Relaxed structures from a DFT study of Pd on Be's site in BeO (P63mc)

They can include metastable forms and reference structures, such as a clean host or a free molecule. Learned potentials proposed many of the starting structures, and made any amorphous part.

A periodic cell (Be51O52Pd, charge +4), relaxed in HSE06 with forces of up to 0.14 eV/Å left:
104
Lattice="6.7271 6.991 0 -2.6908 9.3213 0 4.0363 2.3303 8.741" pbc="T T T"
Be 0.006 6.199 0.02
Be 2.7 6.234 0.019
Be 1.32 8.538 0.021
Be 2.7 10.885 0.01
Be 1.371 13.184 0.019
Be 4.023 13.193 0.008
Be 1.509 3.995 0.087
Be 5.362 6.025 0.084
Be -1.327 8.344 0.088
Be 3.856 8.605 0.086
Be 0.18 10.941 0.084
Be 5.247 10.995 0.085
O 0.003 6.212 1.649
O 2.69 6.219 1.649
O 1.342 8.541 1.65
O 2.7 10.866 1.645
O 4.041 13.205 1.647
O 1.356 3.889 1.663
O 4.037 3.878 1.693
O 5.379 6.202 1.661
O -1.345 8.528 1.66
O 4.025 8.544 1.66
O 6.725 8.546 1.652
O 0.01 10.873 1.66
O 5.375 10.883 1.66
Be 2.67 3.089 2.195
Be 1.342 5.466 2.208
Be 4.016 5.462 2.179
Be 5.307 7.73 2.231
Be 0.019 7.751 2.217
Be 2.665 7.766 2.214
Be -1.278 10.045 2.225
Be 1.37 10.076 2.206
Be 4.031 10.099 2.224
Be 6.72 10.185 2.231
Be 2.731 12.403 2.164
Be 5.389 12.452 2.214
Be 4.043 14.741 2.221
O 2.693 3.104 3.85
O 1.343 5.44 3.833
O 4.037 5.436 3.845
O 0.002 7.764 3.844
O 2.69 7.766 3.838
O 5.384 7.767 3.824
O 8.071 7.764 3.823
O 1.348 10.089 3.831
O 4.036 10.094 3.84
O 6.726 10.097 3.825
O 2.696 12.423 3.842
O 5.384 12.428 3.84
O 4.042 14.755 3.836
Be 4.044 3.88 3.933
Be 5.412 6.219 4.349
Be 0.008 10.841 4.348
Be 2.689 10.845 4.349
Be 1.324 3.904 4.35
Be 2.665 6.228 4.35
Be 1.342 8.536 4.374
Be 4.03 8.545 4.372
Be 6.729 8.545 4.368
Be 5.371 10.878 4.373
Be 4.061 13.214 4.351
Be 6.725 13.209 4.376
Be 5.391 15.524 4.374
O 2.681 6.223 6.003
O 5.402 6.221 5.997
O 1.342 8.546 6.028
O 4.038 8.537 6.021
O 6.732 8.547 6.016
O 9.412 8.522 5.997
O 2.685 10.862 6.005
O 5.372 10.875 6.022
O 8.053 10.881 5.999
O 4.046 13.21 6.008
O 6.733 13.204 6.031
O 5.382 15.529 6.026
Be 2.569 3.035 6.396
Be 4.041 5.573 6.399
Be 2.795 12.366 6.407
O 4.02 3.888 6.466
Be 8.056 7.745 6.527
Be 2.682 7.79 6.531
Be 5.391 7.787 6.521
Be 1.342 10.079 6.529
Be 4.045 10.079 6.529
Be 6.698 10.095 6.526
Be 5.405 12.422 6.532
Be 8.064 12.436 6.528
Be 4.056 14.762 6.53
Be 6.73 14.756 6.546
O 6.736 5.432 8.227
O 4.068 5.7 8.17
O 2.688 7.784 8.205
O 5.385 7.773 8.199
O 8.056 7.754 8.213
O 9.192 9.945 8.166
O 4.034 10.087 8.202
O 6.703 10.09 8.2
O 2.876 12.33 8.178
O 5.397 12.42 8.208
O 8.101 12.41 8.216
O 6.729 14.754 8.223
O 8.068 17.095 8.216
Pd 4.004 3.899 8.47

A periodic cell (Be51O52Pd, charge +1, net moment 3 μB), relaxed in HSE06 with forces of up to 0.12 eV/Å left:
104
Lattice="6.7271 6.991 0 -2.6908 9.3213 0 4.0363 2.3303 8.741" pbc="T T T"
Be 1.401 3.968 0.005
Be 5.318 6.123 0.006
Be -1.298 8.455 0.003
Be 3.934 8.549 0.003
Be 0.109 10.866 0.006
Be 5.336 10.974 0.004
O 1.344 3.882 1.647
O 0 6.214 1.642
O 2.694 6.215 1.648
O 5.373 6.217 1.647
O -1.345 8.549 1.641
O 1.343 8.544 1.642
O 4.039 8.544 1.642
O 0 10.868 1.647
O 2.702 10.877 1.646
O 5.389 10.879 1.642
O 4.031 13.213 1.646
O 4.031 3.875 1.65
O 6.727 8.545 1.907
Be 2.692 3.104 2.19
Be 1.345 5.448 2.181
Be 4.026 5.427 2.188
Be 0.007 7.762 2.184
Be 2.683 7.768 2.183
Be 1.359 10.091 2.181
Be 4.042 10.1 2.185
Be 2.691 12.429 2.183
Be 5.381 12.441 2.182
Be 4.035 14.761 2.183
Be 5.335 7.744 2.256
Be -1.302 10.069 2.256
Be 6.726 10.15 2.256
O 2.692 3.106 3.845
O 1.346 5.442 3.82
O 4.035 5.428 3.843
O 0.001 7.765 3.827
O 2.688 7.773 3.824
O 1.349 10.094 3.819
O 4.043 10.095 3.825
O 2.687 12.429 3.84
O 5.383 12.431 3.822
O 4.04 14.763 3.821
O 5.363 7.759 3.868
O 8.089 7.753 3.868
O 6.725 10.12 3.868
Be 2.681 6.225 4.346
Be 2.693 10.861 4.344
Be 4.048 13.211 4.344
Be 1.341 3.901 4.364
Be 4.036 3.88 4.356
Be 5.39 6.209 4.364
Be 1.342 8.544 4.359
Be 4.026 8.545 4.376
Be 6.728 8.546 4.378
Be 0.01 10.861 4.364
Be 5.372 10.885 4.376
Be 6.729 13.207 4.359
Be 5.387 15.521 4.377
O 2.676 6.235 5.986
O 5.403 6.222 5.996
O 4.035 8.54 6.018
O 9.414 8.523 5.996
O 1.338 8.55 6.009
O 6.732 8.55 6.02
O 2.692 10.85 5.986
O 5.371 10.88 6.018
O 8.055 10.89 5.997
O 4.06 13.209 5.985
O 6.736 13.208 6.009
O 5.381 15.522 6.019
O 4.037 3.883 6.098
Be 2.618 3.066 6.471
Be 4.036 5.522 6.468
Be 8.062 7.746 6.542
Be 2.678 7.788 6.54
Be 5.391 7.78 6.542
Be 1.342 10.095 6.534
Be 4.041 10.084 6.542
Be 6.709 10.103 6.541
Be 2.765 12.384 6.463
Be 5.405 12.431 6.54
Be 8.075 12.438 6.534
Be 4.042 14.751 6.538
Be 6.729 14.757 6.547
O 4.038 5.754 8.102
O 9.142 9.939 8.104
O 2.964 12.271 8.1
O 6.712 5.412 8.202
O 8.039 7.714 8.2
O 2.662 7.822 8.197
O 5.404 7.802 8.197
O 4.055 10.061 8.195
O 6.684 10.098 8.196
O 5.445 12.426 8.199
O 8.102 12.426 8.198
O 6.728 14.758 8.204
O 8.061 17.115 8.2
Pd 4.039 3.881 8.667
Be 4.045 8.541 8.735
Be 6.726 8.554 8.738
Be 5.374 10.868 8.735
Be 6.755 13.212 8.739
Be 5.374 15.509 8.739
Be 8.054 15.555 8.739

A periodic cell (Be51O52Pd, charge +4), relaxed in DD-RSH-CAM with forces of up to 0.34 eV/Å left:
104
Lattice="6.7271 6.991 0 -2.6908 9.3213 0 4.0363 2.3303 8.741" pbc="T T T"
Be 0.012 6.196 0.02
Be 2.694 6.235 0.018
Be 1.32 8.534 0.021
Be 2.689 10.891 0.009
Be 1.371 13.194 0.014
Be 4.023 13.188 0.008
Be 1.525 4.007 0.092
Be 5.363 6.004 0.091
Be -1.325 8.313 0.096
Be 3.83 8.632 0.098
Be 0.202 10.953 0.09
Be 5.212 11.004 0.096
O 6.725 8.544 1.636
O 2.697 10.867 1.648
O 4.042 13.205 1.648
O 1.353 3.888 1.661
O 4.034 3.881 1.7
O 0.004 6.209 1.652
O 2.69 6.222 1.652
O 5.379 6.206 1.66
O -1.345 8.525 1.66
O 1.339 8.542 1.653
O 4.022 8.548 1.662
O 0.007 10.872 1.659
O 5.372 10.882 1.662
Be 2.666 3.087 2.19
Be 1.343 5.467 2.207
Be 4.015 5.469 2.173
Be 0.02 7.748 2.218
Be 5.305 7.734 2.233
Be 2.662 7.768 2.215
Be -1.275 10.04 2.23
Be 1.37 10.075 2.207
Be 4.028 10.1 2.228
Be 6.718 10.185 2.232
Be 2.734 12.402 2.157
Be 5.39 12.451 2.214
Be 4.042 14.74 2.222
O 2.695 3.105 3.842
O 1.342 5.44 3.832
O 4.035 5.436 3.84
O 0.002 7.765 3.844
O 2.689 7.764 3.839
O 5.384 7.765 3.826
O 8.075 7.763 3.825
O 1.348 10.089 3.832
O 4.035 10.095 3.842
O 6.727 10.098 3.827
O 2.695 12.424 3.836
O 5.384 12.43 3.839
O 4.041 14.755 3.836
Be 4.044 3.881 3.891
Be 1.325 3.905 4.346
Be 2.662 6.228 4.346
Be 5.411 6.219 4.346
Be 0.01 10.842 4.345
Be 2.688 10.844 4.346
Be 4.063 13.214 4.346
Be 1.343 8.535 4.372
Be 4.029 8.545 4.373
Be 6.73 8.545 4.367
Be 5.37 10.88 4.373
Be 6.724 13.21 4.373
Be 5.391 15.523 4.372
O 2.683 6.218 6.003
O 5.395 6.218 6
O 1.344 8.546 6.029
O 4.04 8.536 6.023
O 6.732 8.547 6.019
O 9.415 8.53 6
O 2.687 10.864 6.004
O 5.376 10.874 6.023
O 8.059 10.88 5.999
O 4.043 13.209 6.006
O 6.731 13.203 6.03
O 5.381 15.532 6.026
Be 2.58 3.043 6.373
Be 4.038 5.562 6.375
Be 2.795 12.365 6.38
O 4.03 3.884 6.487
Be 8.057 7.747 6.531
Be 2.684 7.788 6.532
Be 5.391 7.788 6.53
Be 1.344 10.077 6.527
Be 4.048 10.076 6.531
Be 6.701 10.095 6.532
Be 5.405 12.421 6.533
Be 8.06 12.438 6.526
Be 4.056 14.763 6.525
Be 6.729 14.756 6.543
O 6.736 5.433 8.23
O 4.047 5.655 8.18
O 2.687 7.776 8.209
O 5.389 7.767 8.206
O 8.065 7.758 8.219
O 9.227 9.982 8.177
O 4.034 10.083 8.206
O 6.713 10.095 8.206
O 2.871 12.331 8.18
O 5.395 12.422 8.21
O 8.085 12.42 8.22
O 6.726 14.758 8.223
O 8.068 17.091 8.221
Pd 4.023 3.889 8.474

A periodic cell (Be51O52Pd, charge +3, net moment 1 μB), relaxed in DD-RSH-CAM with forces of up to 0.24 eV/Å left:
104
Lattice="6.7271 6.991 0 -2.6908 9.3213 0 4.0363 2.3303 8.741" pbc="T T T"
Be 0.013 6.199 0.008
Be 2.674 6.229 0.001
Be 1.325 8.542 0.009
Be 1.36 13.197 0.002
Be 1.474 3.972 0.056
Be 5.316 6.066 0.053
Be -1.292 8.392 0.062
Be 3.849 8.611 0.069
Be 0.182 10.932 0.063
Be 5.269 10.971 0.061
O 0.005 6.216 1.646
O 2.686 6.224 1.643
O 5.372 6.215 1.645
O -1.34 8.54 1.649
O 1.341 8.55 1.649
O 2.702 10.878 1.642
O 4.044 13.217 1.636
O 1.353 3.887 1.651
O 4.037 3.885 1.69
O 6.728 8.534 1.666
O 4.018 8.555 1.661
O 0.017 10.879 1.657
O 5.377 10.883 1.652
Be 2.734 12.411 2.146
Be 2.668 3.092 2.173
Be 1.342 5.461 2.194
Be 4.015 5.472 2.159
Be 5.323 7.749 2.22
Be 0.019 7.759 2.205
Be 2.667 7.771 2.205
Be -1.29 10.063 2.22
Be 1.369 10.087 2.199
Be 4.032 10.105 2.212
Be 6.721 10.159 2.212
Be 5.393 12.449 2.197
Be 4.041 14.755 2.199
O 2.694 3.109 3.832
O 1.345 5.443 3.825
O 4.037 5.436 3.827
O 0.003 7.77 3.838
O 2.688 7.766 3.838
O 5.38 7.765 3.825
O 8.076 7.768 3.825
O 1.351 10.097 3.832
O 4.036 10.098 3.836
O 6.726 10.099 3.82
O 2.697 12.431 3.824
O 5.386 12.433 3.828
O 4.04 14.763 3.823
Be 4.043 3.882 3.904
Be 1.325 3.905 4.344
Be 0.008 10.853 4.349
Be 2.693 10.856 4.348
Be 4.062 13.22 4.342
Be 2.671 6.224 4.351
Be 5.403 6.217 4.35
Be 1.345 8.543 4.37
Be 4.031 8.545 4.369
Be 6.727 8.547 4.364
Be 5.374 10.882 4.364
Be 6.728 13.213 4.365
Be 5.39 15.53 4.366
O 2.693 6.212 6.008
O 5.389 6.205 6.003
O 4.038 8.538 6.018
O 6.725 8.545 6.014
O 9.404 8.533 5.998
O 1.347 8.557 6.028
O 2.696 10.87 6.002
O 5.374 10.88 6.014
O 8.05 10.883 5.987
O 4.056 13.213 5.991
O 6.74 13.213 6.019
O 5.38 15.53 6.016
Be 9.281 10.032 6.44
Be 2.82 12.367 6.444
O 4.029 3.846 6.513
Be 4.04 5.54 6.454
Be 8.05 7.743 6.531
Be 2.686 7.788 6.537
Be 5.386 7.78 6.533
Be 1.343 10.101 6.524
Be 4.05 10.078 6.532
Be 6.692 10.098 6.53
Be 5.417 12.43 6.533
Be 8.065 12.437 6.53
Be 4.055 14.759 6.532
Be 6.732 14.765 6.544
O 6.742 5.433 8.221
O 4.06 5.613 8.192
O 8.044 7.738 8.209
O 2.684 7.783 8.206
O 5.386 7.766 8.2
O 9.075 9.978 8.158
O 4.042 10.073 8.2
O 6.679 10.099 8.199
O 2.992 12.349 8.171
O 5.43 12.432 8.204
O 8.087 12.43 8.212
O 6.734 14.774 8.216
O 8.066 17.155 8.21
Pd 4.02 3.806 8.48
Be 6.745 13.225 8.739
Be 8.069 15.541 8.74

A periodic cell (Be51O52Pd, charge +2, net moment 2 μB), relaxed in DD-RSH-CAM:
104
Lattice="6.7271 6.991 0 -2.6908 9.3213 0 4.0363 2.3303 8.741" pbc="T T T"
Be 1.428 3.99 0.031
Be 5.324 6.092 0.031
Be 0.011 6.213 0.001
Be -1.297 8.418 0.037
Be 1.336 8.534 0.001
Be 3.903 8.567 0.038
Be 0.139 10.879 0.032
Be 5.305 10.991 0.038
O 1.349 3.89 1.649
O 0.004 6.213 1.648
O 2.689 6.223 1.644
O 5.375 6.209 1.649
O 1.342 8.545 1.648
O 0.008 10.868 1.649
O 2.702 10.872 1.642
O 4.037 13.211 1.642
O 4.032 3.877 1.68
O -1.344 8.533 1.653
O 4.026 8.549 1.654
O 6.726 8.545 1.699
O 5.378 10.887 1.654
Be 2.726 12.409 2.142
Be 2.665 3.087 2.156
Be 1.344 5.456 2.19
Be 4.021 5.466 2.151
Be 5.336 7.749 2.215
Be 0.012 7.758 2.196
Be 2.675 7.771 2.195
Be -1.305 10.063 2.214
Be 1.363 10.085 2.189
Be 4.037 10.101 2.197
Be 6.721 10.151 2.214
Be 5.388 12.446 2.193
Be 4.038 14.752 2.193
O 2.693 3.106 3.825
O 1.347 5.44 3.828
O 4.035 5.433 3.825
O 0.001 7.767 3.835
O 2.689 7.767 3.832
O 5.38 7.764 3.83
O 8.076 7.764 3.83
O 1.348 10.097 3.827
O 4.037 10.097 3.831
O 6.728 10.103 3.83
O 2.692 12.427 3.822
O 5.382 12.432 3.831
O 4.037 14.758 3.828
Be 4.039 3.881 3.928
Be 1.333 3.9 4.356
Be 2.673 6.225 4.354
Be 5.399 6.216 4.356
Be 1.342 8.542 4.364
Be 4.031 8.544 4.366
Be 6.729 8.547 4.365
Be 0.006 10.854 4.356
Be 2.691 10.855 4.352
Be 5.375 10.88 4.365
Be 4.053 13.214 4.352
Be 6.728 13.21 4.364
Be 5.386 15.526 4.367
O 2.687 6.227 5.998
O 5.391 6.22 5.999
O 4.038 8.54 6.013
O 6.732 8.548 6.012
O 9.409 8.534 5.998
O 1.338 8.555 6.016
O 2.692 10.864 5.997
O 5.376 10.877 6.013
O 8.063 10.88 5.997
O 4.049 13.204 5.999
O 6.74 13.206 6.016
O 5.376 15.525 6.016
O 4.035 3.883 6.534
Be 4.037 5.576 6.514
Be 8.055 7.741 6.54
Be 2.678 7.796 6.54
Be 5.393 7.789 6.538
Be 9.297 10.03 6.513
Be 1.341 10.097 6.537
Be 4.048 10.078 6.54
Be 6.703 10.1 6.539
Be 2.81 12.358 6.513
Be 5.414 12.425 6.539
Be 8.075 12.435 6.537
Be 4.042 14.753 6.537
Be 6.728 14.758 6.545
O 6.713 5.415 8.213
O 4.038 5.776 8.173
O 8.042 7.717 8.207
O 2.665 7.818 8.2
O 5.405 7.802 8.198
O 9.123 9.93 8.172
O 4.053 10.062 8.199
O 6.687 10.101 8.198
O 2.982 12.259 8.173
O 5.44 12.424 8.2
O 8.102 12.424 8.206
O 6.726 14.759 8.209
O 8.062 17.116 8.206
Pd 4.033 3.885 8.507
Be 6.72 8.56 8.736
Be 6.749 13.209 8.735
Be 5.379 15.511 8.734
Be 8.059 15.55 8.735

A periodic cell (Be51O52Pd, charge +1, net moment 1 μB), relaxed in DD-RSH-CAM with forces of up to 0.32 eV/Å left:
104
Lattice="6.7271 6.991 0 -2.6908 9.3213 0 4.0363 2.3303 8.741" pbc="T T T"
Be 1.435 4.007 0.019
Be 5.313 6.077 0.018
Be -1.31 8.469 0.013
Be 3.933 8.509 0.015
Be 0.09 10.86 0.009
Be 5.377 10.998 0.015
O 0.007 6.216 1.648
O 2.699 6.223 1.65
O 1.34 8.546 1.648
O 4.026 8.543 1.648
O 0.004 10.869 1.649
O 2.705 10.868 1.64
O 5.385 10.893 1.649
O 4.038 13.206 1.645
O 1.363 3.901 1.659
O 4.038 3.868 1.676
O 5.375 6.194 1.658
O -1.35 8.536 1.65
O 6.696 8.561 1.709
Be 2.722 12.408 2.145
Be 2.672 3.088 2.154
Be 1.35 5.454 2.19
Be 4.029 5.454 2.156
Be 5.346 7.75 2.204
Be 0.004 7.765 2.187
Be 2.68 7.772 2.19
Be -1.332 10.079 2.186
Be 1.355 10.088 2.181
Be 4.043 10.098 2.182
Be 6.727 10.14 2.202
Be 5.391 12.443 2.188
Be 4.037 14.751 2.186
O 2.692 3.103 3.831
O 1.349 5.441 3.834
O 4.035 5.429 3.834
O 0.002 7.766 3.832
O 2.691 7.768 3.832
O 5.378 7.765 3.832
O 8.07 7.765 3.821
O 1.349 10.095 3.823
O 4.038 10.099 3.827
O 6.729 10.105 3.831
O 2.689 12.427 3.828
O 5.382 12.433 3.833
O 4.038 14.756 3.828
Be 4.035 3.878 3.988
Be 1.333 3.896 4.364
Be 2.678 6.225 4.364
Be 5.401 6.219 4.36
Be 1.343 8.542 4.362
Be 4.035 8.546 4.366
Be 6.73 8.547 4.365
Be 0.001 10.849 4.354
Be 2.689 10.857 4.36
Be 5.377 10.88 4.365
Be 4.049 13.213 4.362
Be 6.729 13.209 4.367
Be 5.385 15.528 4.361
O 2.692 6.236 6.003
O 5.405 6.231 5.991
O 4.041 8.547 6.013
O 9.407 8.515 5.987
O 1.341 8.55 6.01
O 6.737 8.55 6.012
O 2.684 10.871 6.001
O 5.372 10.879 6.011
O 8.057 10.875 6.001
O 4.039 13.203 6.003
O 6.741 13.201 6.018
O 5.382 15.517 6.008
O 3.99 3.907 6.509
Be 8.058 7.729 6.548
Be 2.682 7.799 6.545
Be 5.401 7.796 6.549
Be 1.338 10.093 6.543
Be 4.04 10.088 6.548
Be 6.702 10.103 6.545
Be 5.405 12.427 6.547
Be 8.089 12.428 6.545
Be 4.042 14.752 6.545
Be 6.732 14.752 6.546
Be 4.054 5.601 6.557
Be 9.28 10.001 6.554
Be 2.781 12.373 6.567
O 6.728 5.412 8.206
O 4.118 5.858 8.169
O 8.03 7.666 8.207
O 2.667 7.835 8.198
O 5.434 7.843 8.2
O 9.086 9.818 8.167
O 4.048 10.069 8.198
O 6.672 10.11 8.197
O 2.948 12.277 8.177
O 5.445 12.427 8.2
O 8.139 12.406 8.202
O 6.74 14.742 8.206
O 8.06 17.093 8.2
Pd 3.935 3.95 8.487
Be 4.057 8.555 8.734
Be 6.738 8.564 8.733
Be 5.366 10.871 8.736
Be 6.766 13.193 8.73
Be 5.378 15.484 8.73
Be 8.066 15.552 8.731

A periodic cell (Be51O52Pd, net moment 2 μB), relaxed in DD-RSH-CAM with forces of up to 0.19 eV/Å left:
104
Lattice="6.7271 6.991 0 -2.6908 9.3213 0 4.0363 2.3303 8.741" pbc="T T T"
Be 1.392 3.983 -0.001
Be 5.304 6.121 0.002
Be 2.724 10.871 0
Be 1.331 13.161 0.003
Be 4.018 13.23 0.001
O 0.003 6.216 1.649
O -1.346 8.544 1.65
O 4.037 8.54 1.646
O 5.394 10.885 1.646
O 1.353 3.892 1.66
O 4.033 3.867 1.661
O 2.699 6.218 1.658
O 5.37 6.204 1.662
O 1.342 8.544 1.65
O 0.003 10.867 1.657
O 2.704 10.873 1.652
O 4.031 13.209 1.656
O 6.723 8.546 1.902
Be 2.69 3.1 2.193
Be 1.349 5.446 2.186
Be 4.03 5.424 2.196
Be 0.001 7.766 2.185
Be 2.687 7.768 2.187
Be 5.364 7.753 2.245
Be -1.334 10.086 2.235
Be 1.353 10.092 2.182
Be 4.049 10.096 2.178
Be 6.734 10.121 2.244
Be 2.69 12.426 2.191
Be 5.385 12.438 2.185
Be 4.035 14.762 2.184
O 1.347 5.444 3.829
O 0.002 7.763 3.834
O 2.689 7.773 3.831
O 1.352 10.092 3.824
O 4.045 10.094 3.829
O 2.686 12.428 3.85
O 5.384 12.432 3.831
O 4.04 14.76 3.827
O 2.69 3.103 3.854
O 4.035 5.426 3.854
O 8.089 7.749 3.868
O 5.362 7.758 3.872
O 6.725 10.123 3.873
Be 1.339 3.897 4.372
Be 4.03 3.88 4.387
Be 2.684 6.224 4.357
Be 5.392 6.213 4.37
Be 1.343 8.543 4.363
Be 4.032 8.543 4.38
Be 6.731 8.546 4.372
Be 0.006 10.855 4.367
Be 2.694 10.862 4.356
Be 5.376 10.883 4.379
Be 4.044 13.21 4.356
Be 6.73 13.206 4.365
Be 5.387 15.525 4.378
O 2.678 6.242 5.991
O 5.415 6.23 5.993
O 1.338 8.548 6.011
O 4.036 8.543 6.025
O 9.412 8.509 5.99
O 6.737 8.552 6.022
O 2.69 10.85 5.992
O 5.367 10.881 6.022
O 8.051 10.887 6
O 4.059 13.206 5.992
O 6.738 13.205 6.016
O 5.384 15.514 6.019
O 4.028 3.888 6.115
Be 4.049 5.56 6.517
Be 9.318 10.026 6.52
Be 1.338 10.095 6.544
Be 2.762 12.384 6.516
Be 8.084 12.431 6.542
Be 4.041 14.749 6.548
Be 8.062 7.737 6.555
Be 2.678 7.793 6.553
Be 5.399 7.787 6.557
Be 4.036 10.089 6.557
Be 6.707 10.103 6.553
Be 5.401 12.43 6.554
Be 6.73 14.754 6.553
O 4.079 5.865 8.095
O 9.065 9.844 8.098
O 2.954 12.274 8.116
O 6.716 5.412 8.203
O 8.027 7.671 8.208
O 2.652 7.845 8.204
O 5.428 7.84 8.207
O 4.048 10.066 8.203
O 6.661 10.11 8.203
O 5.445 12.43 8.206
O 8.121 12.417 8.2
O 6.733 14.748 8.208
O 8.054 17.103 8.202
Pd 3.953 3.929 8.614
Be 4.05 8.553 8.734
Be 6.735 8.559 8.739
Be 2.725 10.825 8.737
Be 7.981 10.834 8.732
Be 5.364 10.873 8.737
Be 4.103 13.183 8.74
Be 9.418 13.32 8.732

A periodic cell (Be51O52Pd, charge -1, net moment 1 μB), relaxed in DD-RSH-CAM with forces of up to 0.16 eV/Å left:
104
Lattice="6.7271 6.991 0 -2.6908 9.3213 0 4.0363 2.3303 8.741" pbc="T T T"
O 1.345 3.889 1.659
O 4.03 3.873 1.657
O 0 6.209 1.65
O 2.695 6.22 1.657
O 5.368 6.213 1.659
O -1.342 8.542 1.653
O 1.338 8.545 1.651
O 4.031 8.546 1.654
O 0.005 10.867 1.658
O 2.703 10.879 1.655
O 5.386 10.887 1.655
O 4.026 13.215 1.655
O 6.725 8.546 2
Be 2.683 3.099 2.183
Be 1.346 5.44 2.179
Be 4.032 5.431 2.187
Be -0.002 7.766 2.179
Be 2.69 7.773 2.179
Be 5.37 7.766 2.243
Be -1.341 10.091 2.242
Be 1.349 10.095 2.177
Be 4.049 10.096 2.178
Be 6.725 10.108 2.244
Be 2.687 12.43 2.186
Be 5.38 12.433 2.18
Be 4.032 14.772 2.174
O 2.687 3.104 3.846
O 1.345 5.447 3.824
O 4.032 5.426 3.846
O 0.001 7.762 3.832
O 2.685 7.774 3.829
O 1.352 10.092 3.821
O 4.045 10.094 3.832
O 2.687 12.429 3.842
O 5.381 12.435 3.828
O 4.039 14.766 3.823
O 8.1 7.745 3.886
O 5.349 7.753 3.888
O 6.721 10.137 3.889
Be 1.337 3.9 4.376
Be 4.031 3.879 4.396
Be 2.683 6.223 4.356
Be 5.384 6.212 4.375
Be 1.342 8.544 4.363
Be 4.028 8.54 4.387
Be 6.728 8.548 4.365
Be 0.007 10.861 4.373
Be 2.694 10.861 4.354
Be 5.375 10.887 4.386
Be 4.043 13.215 4.354
Be 6.728 13.206 4.364
Be 5.387 15.527 4.381
O 2.668 6.24 5.979
O 5.412 6.224 5.994
O 1.335 8.548 6.009
O 4.032 8.538 6.029
O 9.416 8.516 5.99
O 6.735 8.554 6.024
O 2.69 10.839 5.978
O 5.363 10.883 6.028
O 8.049 10.899 5.994
O 4.067 13.214 5.976
O 6.734 13.211 6.01
O 5.383 15.519 6.02
O 4.036 3.883 6.083
Be 4.036 5.534 6.539
Be 1.339 10.102 6.543
Be 9.335 10.052 6.543
Be 2.775 12.378 6.531
Be 8.08 12.436 6.544
Be 4.036 14.747 6.547
Be 8.067 7.75 6.559
Be 2.676 7.783 6.562
Be 5.396 7.776 6.563
Be 4.033 10.085 6.568
Be 6.713 10.108 6.562
Be 5.398 12.435 6.562
Be 6.726 14.758 6.555
O 4.034 5.883 8.068
O 9.034 9.877 8.071
O 3.076 12.203 8.06
O 6.719 5.411 8.195
O 8.032 7.683 8.207
O 2.636 7.844 8.207
O 5.43 7.822 8.208
O 4.059 10.028 8.208
O 6.655 10.113 8.206
O 5.475 12.437 8.209
O 8.096 12.437 8.192
O 6.727 14.759 8.207
O 8.056 17.107 8.193
Pd 4.041 3.887 8.697
Be 5.388 6.272 8.722
Be 4.047 8.531 8.729
Be 9.353 8.51 8.723
Be 6.733 8.561 8.731
Be 2.737 10.839 8.72
Be 5.365 10.871 8.73
Be 8.017 10.853 8.721
Be 4.095 13.168 8.722
Be 6.765 13.207 8.736
Be 9.417 13.277 8.723
Be 5.361 15.502 8.736
Be 8.052 15.569 8.737

A periodic cell (Be51O52Pd, charge -2), relaxed in DD-RSH-CAM:
104
Lattice="6.7271 6.991 0 -2.6908 9.3213 0 4.0363 2.3303 8.741" pbc="T T T"
Pd 0.052 1.56 0.142
O 0 6.208 1.649
O 2.694 6.22 1.649
O 1.338 8.544 1.649
O 1.345 3.895 1.664
O 4.028 3.871 1.65
O 5.364 6.211 1.662
O -1.338 8.537 1.659
O 4.025 8.543 1.66
O 0.012 10.864 1.664
O 2.706 10.877 1.652
O 5.382 10.891 1.662
O 4.026 13.218 1.651
Be 2.676 3.095 2.179
Be 1.347 5.438 2.174
Be 4.032 5.432 2.179
Be -0.004 7.764 2.175
Be 2.689 7.773 2.176
Be 5.369 7.767 2.249
O 6.715 8.545 2.222
Be -1.352 10.095 2.235
Be 1.349 10.095 2.173
Be 4.054 10.092 2.179
Be 6.723 10.103 2.243
Be 2.688 12.429 2.178
Be 5.379 12.433 2.176
Be 4.031 14.779 2.173
O 2.682 3.099 3.834
O 4.025 5.423 3.83
O 1.344 5.452 3.82
O 0.004 7.757 3.833
O 2.677 7.774 3.829
O 1.36 10.088 3.818
O 4.047 10.094 3.835
O 2.691 12.426 3.823
O 5.377 12.443 3.827
O 4.037 14.768 3.821
O 5.305 7.73 3.919
O 8.137 7.722 3.913
O 6.719 10.181 3.918
Be 6.726 8.547 4.282
Be 1.339 3.906 4.383
Be 4.026 3.876 4.376
Be 2.68 6.221 4.353
Be 5.373 6.206 4.382
Be 1.341 8.541 4.364
Be 4.019 8.537 4.399
Be 0.014 10.857 4.38
Be 2.696 10.86 4.352
Be 5.375 10.895 4.397
Be 4.04 13.22 4.351
Be 6.727 13.206 4.365
Be 5.392 15.525 4.391
O 4.037 3.882 6.004
O 2.663 6.236 5.968
O 5.414 6.214 5.99
O 1.335 8.541 6.01
O 4.025 8.541 6.037
O 6.733 8.553 6.011
O 2.685 10.836 5.965
O 5.359 10.887 6.036
O 8.056 10.907 5.993
O 4.064 13.221 5.965
O 6.727 13.209 6.01
O 5.387 15.519 6.028
O 6.738 17.84 5.991
Be 2.651 3.085 6.549
Be 4.036 5.489 6.539
Be 1.342 10.102 6.541
Be 2.737 12.399 6.524
Be 8.08 12.434 6.543
Be 4.035 14.748 6.545
Be 2.682 7.77 6.569
Be 5.398 7.769 6.559
Be 8.068 7.767 6.553
Be 4.025 10.093 6.577
Be 6.724 10.101 6.557
Be 5.381 12.435 6.571
Be 6.726 14.756 6.556
O 4.026 5.866 8.027
O 9.063 9.896 8.044
O 3.072 12.202 8.008
O 6.725 5.416 8.188
O 8.04 7.693 8.204
O 2.636 7.836 8.21
O 5.429 7.814 8.208
O 4.055 10.029 8.213
O 6.664 10.114 8.206
O 5.468 12.44 8.211
O 8.091 12.44 8.188
O 6.728 14.758 8.205
O 8.059 17.1 8.186
Be 5.362 6.221 8.715
Be 4.046 8.526 8.722
Be 6.736 8.559 8.719
Be 9.384 8.553 8.716
Be 2.709 10.879 8.714
Be 5.365 10.874 8.722
Be 8.064 10.855 8.713
Be 4.036 13.175 8.719
Be 6.761 13.203 8.733
Be 9.434 13.233 8.718
Be 5.36 15.509 8.728
Be 8.056 15.568 8.732
